DFT results

Task: estimate the EAM (force field) result for NiFe (space group P4mm) (optimized from a Cmm2 structure).
Answer: volume 10.6 Å³/atom
Measurements on NiFe (P4/mmm) find a volume of 11.49 Å³/atom (diffraction).

Q: What does DFT-LDA give for ordered In0.5Sc0.5N (space group P3m1) (P = 3 GPa)?
A: The volume is 14.2 Å³/atom.

Task: estimate the rVV10 result for BaPd2PAs (space group P4mm).
Answer: volume 22.2 Å³/atom

Task: estimate the r2SCAN meta-GGA result for tantalum pentoxide (Ta2O5) (space group Cmmm).
Answer: volume 13.8 Å³/atom
Experiment gives Ta2O5 (Pmmm) a volume of 12.73 Å³/atom (diffraction).

Q: What does r2SCAN meta-GGA give for Ti4CN3 (space group Cmmm) ((001)-plane biaxial strain: +2%)?
A: The volume is 10.0 Å³/atom.

Task: estimate the DFT (PBE) result for Mn3Co6Ga2Ge (space group P-3m1).
Answer: volume 11.7 Å³/atom

Task: estimate the PBE+D3(BJ) result for ScSbSe3 (space group Cm) (P = 1 GPa).
Answer: volume 22.8 Å³/atom

Task: estimate the DFT (PBEsol) result for TaNbMoP3 (space group R3) (-1.6% biaxial strain in the (10-10) plane).
Answer: volume 14.8 Å³/atom

Q: What does optB86b-vdW give for ordered Hf0.5Zr0.5Si (space group P21/m) ((001)-plane biaxial strain: +1%)?
A: The volume is 17.5 Å³/atom.

Q: What does DFT (PBEsol) give for Sr2HfTiO6 (space group I4/m)?
A: The volume is 12.6 Å³/atom.

Task: estimate the DFT (PBEsol) result for YSc2GaN4 (space group C2/m).
Answer: volume 11.6 Å³/atom

Task: estimate the DFT (PBE) result for TiSi3O8 (space group C2).
Answer: volume 17.6 Å³/atom

Q: What does DFT-LDA give for antifluorite dimagnesium carbide?
A: The volume is 12.8 Å³/atom.

Q: What does GFN1-xTB (tight binding) give for CoNi2Si6 (space group I4/mmm) (at 1.5 GPa)?
A: The volume is 14.2 Å³/atom.

Task: estimate the DFT (PBE) result for Hf3Si3N8 (space group R3).
Answer: volume 11.8 Å³/atom

Q: What does SevenNet-0 (machine-learned potential) give for ordered Rb0.5Li0.5PbCl3 (space group P4/mmm) (P = 3 GPa)?
A: The volume is 32.3 Å³/atom.